First-principles data

* orthorhombic CaTiO3 [Cmcm, #63]: r2SCAN meta-GGA bulk modulus 191 GPa [expt.: CaTiO3 (Pnma): bulk modulus 171 GPa (high-pressure diffraction)]